First-principles data

Formula	Space group	System	Theory	Remark	Result	expt.
AsCa2Cl	P3m1, trigonal	neutral vacant As site (VAs), 36-atom host supercell	LDA	doubtful: a missing or small moment may come from starting with too little spin, or none	total spin moment per cell 0.000 Bohr magnetons; maximum local spin moment 0.000 Bohr magnetons	-
MoW	Pmm2, orthorhombic	-	PBE	-	electronic DOS in a window of about ±0.2 eV centered on the Fermi energy 0.532 states/eV per atom	-
HfN3TiZr	Imm2, orthorhombic	neutral vacant Zr site (VZr), supercell size: 30 atoms, reference: pure elements	PET-OMAD-S (machine-learned potential)	-	E_form 3.1 eV	-
CaO6PbZr2	Pmm2, orthorhombic	-	PBEsol	doubtful	ρ 6.146 g/cm^3; c 4.289 Å	-
ZrMoN2	P-6m2	W substituting for Mo, 8.33% W	r2SCAN	-	electronic DOS in a window of about ±0.4 eV centered on the Fermi energy 0.395 states/eV per atom	-
Rh3AgCu4	P3m1	-	LDA	doubtful: it includes the strain energy of another functional's geometry	E_form 0.1 eV atom⁻¹	-
S2W	P63/mmc, hexagonal	-	r2SCAN	doubtful: it includes the strain energy of another functional's geometry	E_form -0.9 eV atom⁻¹	formation enthalpy = -259.4 kJ/mol (hexagonal, 298 K)
L10 InMg(1 0 1) slab	-	13.1 Å slab	PBEsol	-	electronic DOS in a window of about ±0.2 eV centered on the Fermi energy 0.470 states/eV per atom	-
Al2InSb3(11-20) slab	P3m1, trigonal	9.0 Å slab	SCAN	-	electron affinity (EA) 4.0 eV	-
S3Se5Sn4	-	two-dimensional (2D) nanosheet	RPBE+D3	doubtful: it includes the strain energy of another functional's geometry	mixing energy relative to isostructural SnSe2 and SnS2 sheets 6.163 meV atom⁻¹	-
MgN2Sn(11-20) slab	P-6m2, hexagonal	7.5 Å slab	PET-OMAD-S (machine-learned potential)	-	surface energy γ 1.1 J/m²	-
Si4TiZr(1 1 0) slab	F222, orthorhombic	6.4 Å slab	PBE	-	E_vac − EF 4.0 eV	-
TiS2	I-42d	(110) surface, 7.6 Å film	PBE	-	theoretical energy gap 1.1 eV	bulk TiS2 (C6, P-3m1): optical gap = 0.7 eV (298 K, Ti1+xS2, x near 0)
alpha-SeSn	-	two-dimensional (2D) nanosheet, layer number N = 1	rev-vdW-DF2	-	mean nearest-neighbour distance 2.725 Å; thickness d from the bottommost to the topmost atom 2.812 Å; cell length a 4.267 Å; cell parameter along the b axis 4.360 Å	-
Al2GaIn2P5(11-20) slab	R3m, rhombohedral	8.0 Å slab	r2SCAN	-	electron affinity (EA) 4.0 eV	-
zinc-blende AlAs	F-43m	-	vdW-DF-C09	-	theoretical energy gap 1.5 eV	band gap = 2.16 eV
ZrSSe	P-3m1	sheet, 2 layers	rev-vdW-DF2	-	electron affinity (EA) 5.5 eV	-
YGe2TaO8	I-4	-	vdW-DF-C09	-	CBM effective mass 1.15 m_e	-
CuPd3Si2Zr3	P-62m, hexagonal	-	SevenNet-l3i5 (machine-learned potential)	-	mean atomic volume 17 Å^3/atom	-
CdO2Zn	P3m1, trigonal	-	PBEsol	-	E_form -1.2 eV atom⁻¹	-
As2Hf3S3(10-10) slab	P-62m, hexagonal	18.5 Å slab	MACE-MPA-0 (machine-learned potential)	-	surface energy γ 1.4 J/m²	-
Mg3SSeTe(11-20) slab	P3m1, trigonal	6.4 Å slab	r2SCAN	doubtful: it includes the strain energy of another functional's geometry	surface energy γ 0.5 J/m²	-
Al5As3P2(11-20) slab	R3m, rhombohedral	8.0 Å slab	PBE+D4	doubtful: it includes the strain energy of another functional's geometry	surface energy γ 1.0 J/m²	-
β-Si3N4	P63/m	neutral Si vacancy, 42-atom cell	optB88-vdW	doubtful: the moment doesn't fit the electron count, so bands are partly filled on this k-mesh	theoretical max. energy gap near EF 3.732 eV; theoretical HOMO-LUMO gap 0.000 eV	undoped Si3N4 (amorphous): band gap = 5.0 eV (approximate value)
O5Pb2S	C2/m, monoclinic	In replacing Pb (InPb) (5-fold site), In doping level: 25%	LDA	doubtful	theoretical max. energy gap near EF 1.103 eV	-
HfS4Zr	C2/m, monoclinic	-	r2SCAN+D3(BJ)	-	mean atomic volume 22 Å^3/atom	-
Ga4AlAs3PSb	Cm	-	PBE+D3(BJ)	doubtful: it includes the strain energy of another functional's geometry	alloy formation enthalpy from the Cm parent compounds Ga4AlAs4Sb and Ga4AlP4Sb -1.377 meV atom⁻¹	-
VZr3	Fm-3m, cubic	-	MACE-MPA-0 (machine-learned potential)	-	E_form 0.2 eV atom⁻¹	-
zincblende MgSe(1 1 0) slab	-	8.4 Å slab	HSE06@PBE	-	theoretical minimum direct energy gap 3.757 eV	bulk MgSe (zincblende, F-43m): band gap = 4.0 eV
AlO3Sc	R3c, rhombohedral	-	rigid-ion Morse (force field)	-	incompressibility 211 GPa	AlO3Sc (Pnma): bulk modulus = 218 GPa (isothermal equation of state from diffraction to 5.2 GPa)
HfO8Si2Sn	I-4m2, tetragonal	Bi replacing Si (BiSi) (site 2 of 2), on 1 of 6 sublattice sites	PBEsol	-	theoretical max. energy gap near EF 0.915 eV; theoretical HOMO-LUMO gap 0.401 eV	-
wurtzite GeSi(11-20) slab	P63mc, hexagonal	9.9 Å slab, dangling bonds saturated with H	r2SCAN	doubtful: it includes the strain energy of another functional's geometry	surface formation energy with respect to the bulk and H2 molecules 0.254 J/m²	-